First-principles data

When Ga$_2$TeSe in P6$_3$mc, no. 186 (+1.6% biaxial strain in the (0001) plane) is calculated with DFT-LDA, the volume is 26.7 Å³ per atom.

We ran PET-OMAD-S (machine-learned potential) on Ti5Si in R32 (at 7.5 GPa) and found that its volume is 14.8 Å³ per atom.

When Cs$_6$H$_2$ClF$_3$ in Cm, no. 8 is calculated with DFT (PBEsol), the volume is 30.0 Å³ per atom.

We ran PET-OMAD-S (machine-learned potential) on Hg5S3Se2 in Cm (+2.4% uniaxial strain along [010]) and found that its volume is 26.8 Å³ per atom.

We ran PET-OMAD-S+D3(BJ) (machine-learned potential) on AuS2Cl in C2221 (-1% uniaxial strain along [100]) and found that its volume is 22.2 Å³ per atom.

When In$_6$AgZnAu$_4$Y$_4$Sr$_2$ in Imm2, no. 44 is calculated with DFT (PBEsol), the volume is 23.0 Å³ per atom.

When Sn$_3$GeSe$_4$ in R3m, no. 160 is calculated with PET-MAD-S 1.6 (machine-learned potential), the volume is 28.3 Å³ per atom.

When lithium gold aluminum selenide (LiAuAl$_2$Se$_4$) in I$\bar{4}$2m, no. 121 is calculated with HSE06 hybrid DFT, the volume is 23.4 Å³ per atom.

We ran DFT (PBEsol) on ScZr$_4$Tl$_5$ intermetallic in P4/mmm, no. 123 and found that its volume is 21.8 Å³ per atom.

We ran MACE-MPA-0 (machine-learned potential) on SrNb$_2$O$_6$ (strontium metaniobate) in Pmma, no. 51 and found that its volume is 14.1 Å³ per atom. Measurements on SrNb2O6 (P21/c) find a volume of 13.18 Å³/atom (diffraction).

When HgCu$_2$GeTe$_4$ in C2, no. 5 is calculated with DFT (PBEsol), the volume is 28.1 Å³ per atom.

When lanthanum bismuth selenide (La$_3$BiSe$_2$) in P$\bar{3}$m1, no. 164 (at 1 GPa) is calculated with DFT (PBEsol), the volume is 29.4 Å³ per atom.

We ran HSE06 hybrid DFT on strontium magnesium lead nitride (SrMg₃PbN₄) in P1̄, no. 2 (P1 order with 27% unlike pairs) and found that its volume is 14.5 Å³ per atom.

When NiCuPt intermetallic in Imma, no. 74 (at 4.5 GPa) is calculated with DFT (PBEsol), the volume is 11.9 Å³ per atom.

We ran DFT-LDA on Sn2S3Se in Cm and found that its volume is 22.3 Å³ per atom.

When C$_6$H$_{10}$F$_6$N$_2$Si in P2/c, no. 13 (at 2 GPa) is calculated with HSE06+D3, the volume is 8.6 Å³ per atom. As measured, C6H10F6N2Si (P2/c) at ambient pressure has a volume of 9.40 Å³/atom (100 K, diffraction).

We ran BEEF-vdW on Sc$_8$B$_2$N$_2$Se$_3$S in C2/m, no. 12 and found that its volume is 16.5 Å³ per atom.

We ran SevenNet-l3i5 (machine-learned potential) on tungsten molybdenum oxide (WMoO$_6$) in P4/mmm, no. 123 and found that its volume is 14.3 Å³ per atom.

We ran DFT (PBEsol) on vanadium lead carbide (V$_3$PbC) in Cmcm, no. 63 and found that its volume is 14.0 Å³ per atom.

We ran r2SCAN meta-GGA on scandium zirconium titanium germanide (ScZr$_4$TiGe$_4$) in P4/m, no. 83 and found that its volume is 19.0 Å³ per atom.

We ran AM05 on cesium sodium hafnium telluride (Cs$_2$Na$_2$HfTe$_4$) in C222, no. 21 and found that its volume is 44.6 Å³ per atom.

We ran DFT (PBEsol) on RuCu8 in I4/mmm and found that its volume is 11.6 Å³ per atom.

When Ta$_2$Pt intermetallic in I4/mmm, no. 139 is calculated with PET-OMat-S (machine-learned potential), the volume is 17.1 Å³ per atom.

We ran HSE06 hybrid DFT on CaO in Pm-3m (at 6 GPa) and found that its volume is 11.8 Å³ per atom. When CaO (Fm-3m) at ambient pressure is measured, the volume is 13.91 Å³/atom (diffraction).

We ran DFT (PBEsol) on HfMoZr4N6 in Pm (+2.4% uniaxial strain along [001]) and found that its volume is 11.5 Å³ per atom.

We ran r2SCAN meta-GGA on CrSn2TaO8 in Immm and found that its volume is 11.5 Å³ per atom.

We ran DFT-LDA on NaC (sodium carbide) in Immm, no. 71 and found that its volume is 16.5 Å³ per atom. Experiment gives it a volume of 18.05 Å³/atom (diffraction).

We ran r2SCAN meta-GGA on indium copper oxide (InCuO) in P2$_1$/m, no. 11 (at 3 GPa) and found that its volume is 16.1 Å³ per atom.

We ran PET-OMAD-S (machine-learned potential) on RbLi3Al4H4 in Pm and found that its volume is 19.1 Å³ per atom.

When lithium thallium oxide (LiTlO) in Pmmn, no. 59 is calculated with r2SCAN+D3(BJ), the volume is 16.3 Å³ per atom.

We ran r2SCAN meta-GGA on CaMn7O12 in Im-3 (remark: not the ground state) and found that its volume is 10.0 Å³ per atom. Experimentally, CaMn7O12 (R-3) has a volume of 10.01 Å³/atom (250 K, diffraction).

When aluminum titanium carbide (AlTi$_2$C) in Cmmm, no. 65 is calculated with r2SCAN meta-GGA, the volume is 14.1 Å³ per atom.